{"formula": "Rb2Sc2F4Br3Cl", "sg": "I4mm", "xc": "HSE06", "mean atomic volume [Å³ per atom]": 25.0}
{"formula": "lutetium indium gallium nitride LuIn4GaN6", "sg": "C2/m, monoclinic", "xc": "HSE06", "mean atomic volume [Å³ per atom]": 12.2}
{"formula": "Zr3PdPt2Zn3In3", "sg": "Imm2", "case": "at 20 GPa", "xc": "r²SCAN", "mean atomic volume [Å³ per atom]": 15.9}
{"formula": "Ti4FeNi intermetallic", "sg": "P4/mmm, tetragonal", "xc": "PET-OMat-S (machine-learned potential)", "mean atomic volume [Å³ per atom]": 14.4}
{"formula": "TiSnTe2Se2", "sg": "C2, monoclinic", "xc": "MACE-MPA-0 (machine-learned potential)", "mean atomic volume [Å³ per atom]": 35.3}
{"formula": "TiAu2 intermetallic", "sg": "P4/nmm, tetragonal", "xc": "vdW-DF-C09", "mean atomic volume [Å³ per atom]": 16.7, "observed": "TiAu2 (I4/mmm): volume 16.74 Å³/atom (diffraction)"}
{"formula": "Sr2CN2F2", "sg": "P-3m1, trigonal", "xc": "PET-MAD-S 1.6 (machine-learned potential)", "mean atomic volume [Å³ per atom]": 16.9}
{"formula": "Ga2PN", "sg": "P-4m2", "xc": "LDA", "mean atomic volume [Å³ per atom]": 15.4}